Simulation summary

According to r²SCAN+rVV10, PbMg2I6 in C2/m has a volume of 37 Å³ per atom. At the DFT-PBEsol level, Ga4Au4Sc2YLa in C2/m shows a volume of 20 Å³ per atom. According to MACE-MPA-0 (machine-learned potential), Ba2P in I41/amd has a volume of 47 Å³ per atom. According to r²SCAN+D3(BJ), KGaGeS4 in I-4 has a volume of 25 Å³ per atom. At the optPBE-vdW level, CsRbCu4V2S8 in Pm shows a volume of 24 Å³ per atom. At the DFT-PBEsol level, ZnAg2SiO4 in Pc (+3% isotropic strain within the (001) plane) shows a volume of 13 Å³ per atom. In experiments on unstrained ZnAg2SiO4 (Pc), the volume is 12.98 Å³/atom (diffraction). According to DFT-HSE06, HgZn3Te4 in P-43m has a volume of 30 Å³ per atom. According to MACE-MPA-0 (machine-learned potential), ZnNiRhZr in F-43m has a volume of 15 Å³ per atom. According to HSE12, molybdenum monocarbide (MoC) in Cmcm (at a pressure of 8 GPa) has a volume of 10 Å³ per atom. According to MACE-MPA-0 (machine-learned potential), Tl2CaI4 in C2/m (at a pressure of 1 GPa) has a volume of 41 Å³ per atom. According to DFT-HSE06, BaLaS2F in P4/nmm (+0.5% biaxial strain in the (100) plane) has a volume of 26 Å³ per atom. According to r²SCAN+D4, InGaAl4N3P3 in Cm (-3% uniaxial strain along [100]) has a volume of 15 Å³ per atom. According to PBEsol+D3, CdSrCs2Cl6 in Fm-3m has a volume of 31 Å³ per atom. At the DFT (LDA) level, ZrCu2In in Fm-3m shows a volume of 15 Å³ per atom. When it is measured, the volume is 16.15 Å³/atom (diffraction). According to DFT-r2SCAN, Mg2ZnAs2 in P3m1 has a volume of 20 Å³ per atom. According to DFT-PBEsol, Nb2Li2Se3O in P3m1 has a volume of 16 Å³ per atom. According to GFN1-xTB (tight binding), Al4PAs3 in R3m (+2% isotropic strain within the (0001) plane) has a volume of 22 Å³ per atom. According to PET-MAD-S 1.6 (machine-learned potential), Ga4NAs2Sb in I-4 has a volume of 21 Å³ per atom. According to HISS, GaAl3AsP2Sb in Amm2 has a volume of 23 Å³ per atom. According to PET-OMat-S (machine-learned potential), TiW5N6 in P3m1 has a volume of 12 Å³ per atom. At the AM05 level, CuNiCo in I4mm shows a volume of 11 Å³ per atom. According to DFT (LDA), Zr2Hf in P6/mmm has a volume of 21 Å³ per atom. According to DFT-HSE06, Sn2Si3C3 in Pm (-0.5% biaxial strain in the (100) plane) has a volume of 15 Å³ per atom. According to N12, VCdAg2Te4 in I-42m has a volume of 31 Å³ per atom.